At the LDA (VWN) level, bcc palladium (remark: doubtful: it includes the strain energy of another functional's geometry) shows an energy relative to the fcc structure of 60.99 meV/atom.
At the PBE level, trigonal CaMg₂Sb₂ (P3̄m1, #164) (-1% uniaxial deformation along [112̄0]) shows a static permittivity of 17.5.
At the HSE06@PBE level, wurtzite gallium(III) arsenide (-2.25% axial strain along [112̄0] at fixed cross-section) shows a calculated smallest direct gap of 1.428 eV. In the lab, unstrained GaAs (F-43m) shows a band gap of 1.42 eV (296 K, photoluminescence peak).
According to BLYP, monoclinic SrNb₂C₂ (P2/m, #10) (biaxially strained by -1% in the (010) plane) has a density of states within about 0.2 eV of the Fermi level of 0.483 states/eV per atom, an energy relative to the unstrained cell of 2.974 meV/atom and a mean in-plane stress, positive in tension of -2.687 GPa.
At the AM05 level, HgGaSeTe (C2) (remark: doubtful: it includes the strain energy of another functional's geometry) shows an energy of formation of -0.17 eV/atom.
According to PBE, a 2D sheet of MoSSe (uniaxial strain of +2.4% parallel to the shortest primitive vector) (remark: without LO-TO splitting) has a top optical phonon of 425 cm-1.
At the PBEsol level, orthorhombic Fe₂Co₃PtNi₂ (Pmmm, #47) (biaxially strained by -2% in the (001) plane) shows a lattice constant a of 3.512 Å, a lattice constant b of 3.526 Å, a lattice constant c of 7.165 Å, a density of 11.25 g/cm³, a mean distance to the nearest neighbour of 2.462 Å and a shortest distance from Ni to its first shell of neighbours of 2.468 Å.
At the PBE level, MgMnTe2 (R3m) (remark: not the ground state) shows a mean electron mass of 3.21 m_e.
At the r2SCAN+D3(BJ) level, SiS2-type beryllium chloride (biaxially strained by +2.4% in the (001) plane) shows a longest distance from Cl to its first shell of neighbours of 2.026 Å and a strain normal to the (001) plane of -0.219 %.
At the PET-OMat-S (machine-learned potential) level, rhombohedral ordered Sn₀.₆Ge₀.₂Si₀.₂ (R3m, #160) (biaxially strained by -2% in the (0001) plane) shows a volume of 29.5 Å³/atom.
At the PBEsol level, a 2D sheet of MnPO₃ (remark: not the ground state) shows an ionization energy of 6.47 eV.
According to PET-MAD-S 1.6 (machine-learned potential), rhombohedral Cu₂HN (R3m, #160) has a lowest optical phonon at the zone centre (negative if imaginary) of -413.6 cm⁻¹.
According to PBE, GaAl4PAs4 (R3m) (remark: doubtful) has a static permittivity of 12.1.
According to PBEsol, Sr2HfZrO6 (Fm-3m) (at 5 GPa) has a volume of 13.6 Å³/atom.
At the LDA level, orthorhombic MgGa₂As₂ (Cmmm, #65) shows a density of 5.329 g/cm³, a mean distance to the nearest neighbour of 2.581 Å, a lattice constant a of 3.727 Å, a lattice constant b of 19.27 Å, a lattice constant c of 2.721 Å and a mean distance from the Mg site to its 6 nearest neighbours of 2.767 Å.
At the PBE level, shandite-type Co₃Sn₂S₂ (non-spin-polarized) shows a lattice constant a of 5.381 Å, a lattice constant c of 13.16 Å, a density of 7.218 g/cm³ and a mean distance to the nearest neighbour of 2.315 Å. Measurements on Co3Sn2S2 (rhombohedral, R-3m) find a = 5.359 Å (110 K) and a density of 7.29 g/cm³ (123 K, calculated from X-ray cell).
According to rigid-ion Morse (force field), monoclinic ordered Mg₀.₄Zn₀.₆O (Cm, #8) (remark: without LO-TO splitting) has a top optical phonon of 656 cm-1.
At the PBE+D3(BJ) level, BiNbS2Se2 (P3m1) shows a density of 6.536 g/cm³, a mean distance to the nearest neighbour of 2.662 Å, a lattice constant a of 3.497 Å, a lattice constant c of 12.57 Å and a mean distance from the Bi site to its 6 nearest neighbours of 2.837 Å.
According to LDA, monoclinic CdSnO₂ (P2₁/m, #11) (at 9 GPa) (remark: doubtful: the gap is so narrow that the bands may be crossed or inverted) has a calculated smallest direct gap of 0.750 eV.
According to PBEsol, rhombohedral Y₂Sc₃N₅ (R3̄m, #166) (-2.25% (101̄0) biaxial strain, out-of-plane dimension fixed) has a mean distance to the nearest neighbour of 2.253 Å, a shortest distance from N to its first shell of neighbours of 2.231 Å and a longest distance from N to its first shell of neighbours of 2.350 Å.
According to PET-MAD-S 1.6 (machine-learned potential), monoclinic Hf₃NbC₂N₂ (Cm, #8) has a lowest optical phonon at the zone centre (negative if imaginary) of 118.0 cm⁻¹.
According to rev-vdW-DF2, orthorhombic vanadium(III) oxide chloride (VOCl) (Pmmn, #59) (biaxially strained by +2.25% in the (001) plane) has a volume of 16.4 Å³/atom. When unstrained VOCl (Pmmn) is measured, the volume is 16.44 Å³/atom (diffraction).
According to PBEsol, SrMg2N2 (P4mm) (-1.5% uniaxial strain along [100], other dimensions held) has a mean electron mass of 0.23 m_e.
According to PET-MAD-S 1.6 (machine-learned potential), alpha-cristobalite silicon dioxide (P4₁2₁2, #92) has a bulk modulus of 18 GPa. Experiment gives it a bulk modulus of 16.4 GPa (single crystal, Brillouin scattering).
According to rev-vdW-DF2, monoclinic Nb₃Ru₃SnGeSi₂ (Pm, #6) has a density of states within about 0.2 eV of the Fermi level of 0.560 states/eV per atom.
At the Stillinger-Weber (force field) level, monoclinic Hg₁₀SSe₈Te (Cm, #8) shows a volume of 28.3 Å³/atom.
According to LAK, ScInN2 (R-3m) (+2% biaxial strain in the (0001) plane, other dimensions held) has an energy relative to the unstrained cell of 13.64 meV/atom and a mean in-plane stress, positive in tension of 9.199 GPa.
At the rSCAN level, Li2PdGa (F-43m) shows a volume of 13.8 Å³/atom.
According to rSCAN, orthorhombic TiMo₂ (Fmmm, #69) (biaxially strained by +1.5% in the (010) plane) has a density of states within about 0.2 eV of the Fermi level of 0.981 states/eV per atom and a mean Fermi velocity of 4.738 10⁵ m/s.
According to r2SCAN, CaCu5-type LaNi5 (P6/mmm) has a net moment of 0.27 μB/atom.
At the RPBE level, orthorhombic PtPdSi₂ (Pmc2₁, #26) (biaxially strained by -2% in the (001) plane) (remark: doubtful: the k-mesh, or the interpolation on it, may be too coarse) shows a density of states within about 0.2 eV of the Fermi level of 0.256 states/eV per atom.
According to LDA, tetragonal titania (TiO₂) (P4₂/mnm, #136) (same cell size and shape as GeO₂) has a mean distance to the nearest neighbour of 1.872 Å and a mean distance from the Ti site to its 6 nearest neighbours of 1.884 Å.